Formula; Space group; Case; Method; Remark; Result; experiment
CsCl-type RuSi; Pm-3m; at 6 GPa; r²SCAN; doubtful; DOS near EF (about ±0.2 eV) 0.096 states/eV per atom; -
CrTi2HfN4; P2/m; -0.8% biaxial strain in the (001) plane; LDA; -; "maximum distance from Cr to its first-shell neighbors 2.102 Å; strain along the (001) plane normal 0.658 %"; -
TiO2; No. 60; in the unit cell of SnO2; r²SCAN; -; calculated electronic band gap 2.5 eV; TiO2 (Pbcn): optical gap = 3.18 eV (nanostructure, roughly, taken as an indirect gap, at an unstated temperature, by EELS and diffuse reflectance, on a nanocrystalline powder)
Mn2FeCo; Immm; +2.4% biaxial strain in the (001) plane; GGA-PBEsol; doubtful; net magnetic moment μ 1.7 Bohr magnetons per atom; -
Fe2CoNi; No. 47; -; GGA-PBEsol; -; net magnetic moment μ 1.8 Bohr magnetons per atom; -
W4Se5Te3; Cm; +1.5% uniaxial strain along [001], other dimensions held; PBE+D3(BJ); -; calculated electronic band gap 0.8 eV; -
HfZrSn2S8; No. 156; -; PET-OMAD-S+D3(BJ) (machine-learned potential); -; min. optical phonon freq. at Γ (imag. as negative) 20.00 cm⁻¹; -
NbN; I41md; -2.25% biaxial strain in the (001) plane, other dimensions held; GGA-PBE; -; "average nearest-neighbor distance 2.185 Å; shortest bond length from N to its first coordination sphere 2.185 Å; maximum distance from N to its first-shell neighbors 2.240 Å"; -
Mg2HgZnO4; No. 123; +1.5% isotropic strain within the (100) plane; r²SCAN; -; calculated electronic band gap 0.0 eV; -
Hg3STe2; No. 156; +1.5% strain along [0001], no Poisson relaxation; Stillinger-Weber (force field); -; "strain-induced change in total energy 1.589 meV atom⁻¹; uniaxial stress σ (positive in tension) 1.113 GPa"; -
InNbO4; P-4m2; at 4 GPa; GGA-PBEsol; -; volume strain εV -2.173 %; -
SbNiS3; No. 12; under 4.5 GPa; LDA; -; cell volume per atom 17 Å3/atom; -
Ga3AlAs4; No. 6; -1% isotropic strain within the (001) plane; GFN1-xTB (tight binding); -; "strain-induced change in total energy 1.977 meV atom⁻¹; mean in-plane normal stress in the tension-positive convention -1.380 GPa"; -
In3AlN4; No. 6; -; r²SCAN; -; "lattice parameter a 5.556 Å; b-axis length 3.419 Å; c 5.973 Å; density 6.256 g/cm^3; average nearest-neighbor distance 2.021 Å; β (conventional cell) 90.24 degrees"; -
BaVCr2O7; Pmmn; -; PBE+U; -; "lattice parameter a 5.424 Å; b-axis length 10.60 Å; c 5.929 Å"; -
Ni3Si; No. 221; -; GGA-PBE; -; "Drude plasma energy ħω_p averaged over directions 1.785 eV; product of resistivity and electron mean free path, averaged over directions 25.09 10⁻¹⁶ Ω m²; ν_VRH 0.287; longitudinal wave speed cL in a polycrystal 6.690 km/s; S-wave velocity of the polycrystalline material 3.654 km/s; Debye temperature ΘD from the average sound velocity 549.2 K"; -
CoRu2Cu; P-6m2; -; GGA-PBE; -; cell volume per atom 13 Å3/atom; -
BaIn2; No. 129; -; PBE+D3; -; cell volume per atom 34 Å3/atom; -
Au2ZnSnS4; I-42m; -; PET-OMat-S (machine-learned potential); -; formation energy -0.2 eV per atom; -
In2AlAsSb2; No. 44; -1.5% isotropic strain within the (001) plane; SevenNet-0 (machine-learned potential); -; min. optical phonon freq. at Γ (imag. as negative) 43.65 cm⁻¹; -
Ca2SrSnF8; P4mm; -; PBE+D3(BJ); -; calculated smallest direct gap 3.844 eV; -
AlN; -; -; HSE06@PBE; -; calculated electronic band gap 5.6 eV; band gap = 6.2 eV (2H, 300 K)
Ni2Cu; No. 139; +2% isotropic strain within the (001) plane; LDA (VWN); -; net magnetic moment μ 0.3 Bohr magnetons per atom; -
MgCdGeSiO6; No. 146; -; mBJ; -; directionally averaged hole effective mass (harmonic mean) 2.207 m0; -
CuCdPI; No. 25; under 1 GPa; GGA-PBEsol; -; cell volume per atom 25 Å3/atom; -
ScGa5N6; No. 156; -; r²SCAN; -; cell volume per atom 12 Å3/atom; -
Pb2NbZrO6; No. 123; -; GGA-PBEsol; without LO-TO splitting; highest phonon wavenumber at q = 0 (without LO–TO splitting) 676 cm⁻¹; -
KAlTi2O6; No. 38; -; LDA; -; calculated electronic band gap 3.0 eV; -
Co4SiGe3; No. 6; -; r²SCAN; -; cell volume per atom 12 Å3/atom; -
Pb2ZrTiO6; No. 123; in the unit cell of Ba2ZrTiO6; HSEsol; -; calculated electronic band gap 3.2 eV; -
monoclinic NaOH; No. 11; +2% isotropic strain within the (001) plane; GGA-PBE; -; cell volume per atom 11 Å3/atom; unstrained NaOH (P21/m): volume = 10.98 Å³/atom (diffraction)
Co2Pd; No. 164; -1% isotropic strain within the (0001) plane; LDA (VWN); -; "DOS near EF (about ±0.2 eV) 0.847 states/eV per atom; avg. Fermi velocity vF 3.876 10⁵ m/s; spin polarisation in the vicinity of the Fermi level -56.01 %; maximum spin magnetic moment on a single atom 1.747 Bohr magnetons"; -